DFT results

LaCoGe3 (I4mm); r2SCAN+rVV10; formation energy from the elements -0.60 eV/atom
cubic Laves phase ZrMo$_{2}$; PBEsol; formation energy from the elements -0.13 eV/atom [expt.: formation enthalpy = -17.4 kJ/mol (powder, high-temperature direct synthesis calorimetry)]